Simulation summary

| Crystal | Space group | System | Method | Remark | Result | observed |
|---|---|---|---|---|---|---|
| Au2GaTe3 | Cc, monoclinic | - | r2SCAN meta-GGA | - | shear modulus G 15 GPa; Young's modulus 42 GPa | - |
| Ta5Ge2As | I4/mcm | (101) surface | r2SCAN meta-GGA | - | workfunction 4.32 eV | - |
| PdAu3 | I4/mmm, tetragonal | - | r2SCAN meta-GGA | - | E_f -0.09 eV atom⁻¹ | PdAu3 (alloy, Fm-3m): formation enthalpy = -32 kJ/mol (298 K, direct reaction calorimetry) |
| Ga27As26N | P1, triclinic | Ga-site Mo | the study of a defect in HSE06 (with r2SCAN's lattice and size correction) | - | donor level below the CBM (HSE06) 0.53 eV; HSE06 depth of the defect's deepest level from the nearer band edge 0.53 eV | - |
| Co4OsAl | C2/m | (11-2) surface | RPBE | relaxed again to a c axis 23% longer than its try's | DFT-RPBE adsorption energy E_ads of O -0.202 eV | - |
| MgZn2N2 | P-3m1, trigonal | - | r2SCAN meta-GGA | - | theoretical minimum direct energy gap 0.69 eV | - |
| LaAs5(100) surface | P21/m, monoclinic | - | r2SCAN meta-GGA | - | surface energy per unit area 0.24 J m⁻² | - |
| Sc3IrO(132) surface | Cmcm, orthorhombic | - | r2SCAN meta-GGA | - | workfunction 3.21 eV | - |
| La6In2O | Fm-3m, cubic | - | r2SCAN+rVV10 | - | atomic volume 29.4 Å³ per atom | - |
| half-Heusler HfNiSn | F-43m | - | r2SCAN+rVV10 | - | bulk modulus K 143 GPa | - |
| Hf3SiN2 | P63/mmc, hexagonal | neutral N vacancy defect | r2SCAN meta-GGA | - | ΔM_tot per vacancy 0.00 μ_B | - |
| W5Pt3(311) surface | Cmmm, orthorhombic | - | r2SCAN meta-GGA | - | workfunction 4.62 eV | - |